Calculated properties

C15 ZrMo$_{2}$
functional: BEEF-vdW
bulk modulus K: 187 GPa
experiment: bulk modulus 200.4 GPa (longitudinal and transverse sound velocities)